| Crystal | Space group | Method | Result | measured |
|---|---|---|---|---|
| YNiCu3 | Cmcm | r²SCAN | field gradient Vzz (Y) 4.82 ×10²¹ V/m²; field gradient's asymmetry (Y) 0.99; field gradient Vzz (Ni) 2.02 ×10²¹ V/m²; field gradient's asymmetry (Ni) 0.81; quadrupole coupling size (Ni) 7.92 MHz; highest NQR line (Ni) 4.37 MHz | - |
| Cr2AgYO8 | I-4, #82 | r²SCAN | field gradient Vzz (Ag) -1.66 ×10²¹ V/m²; field gradient's asymmetry (Ag) 0.00; field gradient Vzz (Y) -4.27 ×10²¹ V/m²; field gradient's asymmetry (Y) 0.00 | - |
| TaNiP | Pnma | r²SCAN | field gradient Vzz (Ta) 6.83 ×10²¹ V/m²; field gradient's asymmetry (Ta) 0.42; quadrupole coupling size (Ta) 524 MHz; highest NQR line (Ta) 110 MHz; field gradient Vzz (Ni) 1.66 ×10²¹ V/m²; field gradient's asymmetry (Ni) 0.45 | - |
| rhombohedral lithium niobate | R3c, #161 | r²SCAN | field gradient Vzz (Li) 0.057 ×10²¹ V/m²; field gradient's asymmetry (Li) 0.00; quadrupole coupling size (Li) 0.055 MHz; highest NQR line (Li) 0.028 MHz; field gradient Vzz (Nb) 3.26 ×10²¹ V/m²; field gradient's asymmetry (Nb) 0.00 | quadrupole coupling = 0.0552 MHz (for Li, for ⁷Li) |
| GaCs6As3 | P2_1/m, #11 | r²SCAN+rVV10 | field gradient Vzz (Ga) 13.8 ×10²¹ V/m²; field gradient's asymmetry (Ga) 0.12; quadrupole coupling size (Ga) 57.1 MHz; highest NQR line (Ga) 28.6 MHz | - |
| Zn3Rh2Ti3 | P-62m, #189 | r²SCAN | field gradient Vzz (Ti) 3.90 ×10²¹ V/m²; field gradient's asymmetry (Ti) 0.84; quadrupole coupling size (Ti) 23.3 MHz; highest NQR line (Ti) 4.61 MHz; field gradient Vzz (Rh) 5.00 ×10²¹ V/m²; field gradient's asymmetry (Rh) 0.00 | - |
| KCuTe | P63/mmc | r²SCAN+rVV10 | field gradient Vzz (K) -0.96 ×10²¹ V/m²; field gradient's asymmetry (K) 0.00; quadrupole coupling size (K) 1.40 MHz; highest NQR line (K) 0.700 MHz; field gradient Vzz (Cu) 9.20 ×10²¹ V/m²; field gradient's asymmetry (Cu) 0.00 | - |
| dicalcium manganate | I4_1/acd, #142 | r²SCAN+U | field gradient Vzz (Ca) -3.19 ×10²¹ V/m²; field gradient's asymmetry (Ca) 0.98; quadrupole coupling size (Ca) 3.15 MHz; highest NQR line (Ca) 0.604 MHz; field gradient Vzz (Mn) -0.24 ×10²¹ V/m²; field gradient's asymmetry (Mn) 0.00 | - |
| Nb3Mg5La7BaO24 | P1, #1 | r²SCAN | field gradient Vzz (Ba) -8.41 ×10²¹ V/m²; field gradient's asymmetry (Ba) 0.67; quadrupole coupling size (Ba) 48.0 MHz; highest NQR line (Ba) 25.7 MHz | - |
| SrAs | Pbca, #61 | r²SCAN+rVV10 | field gradient Vzz (Sr) 5.07 ×10²¹ V/m²; field gradient's asymmetry (Sr) 0.09; quadrupole coupling size (Sr) 37.4 MHz; highest NQR line (Sr) 6.22 MHz; field gradient Vzz (As) 29.0 ×10²¹ V/m²; field gradient's asymmetry (As) 0.05 | - |
| Ir3NiY2Ge4 | P-4m2, #115 | r²SCAN | field gradient Vzz (Y) 4.29 ×10²¹ V/m²; field gradient's asymmetry (Y) 0.29; field gradient Vzz (Ni) -2.79 ×10²¹ V/m²; field gradient's asymmetry (Ni) 0.00; quadrupole coupling size (Ni) 10.9 MHz; highest NQR line (Ni) 5.46 MHz | - |
| AuNi2Sr2 | Immm, #71 | r²SCAN | field gradient Vzz (Sr) -5.60 ×10²¹ V/m²; field gradient's asymmetry (Sr) 0.66; quadrupole coupling size (Sr) 41.3 MHz; highest NQR line (Sr) 6.63 MHz; field gradient Vzz (Ni) 2.92 ×10²¹ V/m²; field gradient's asymmetry (Ni) 0.07 | - |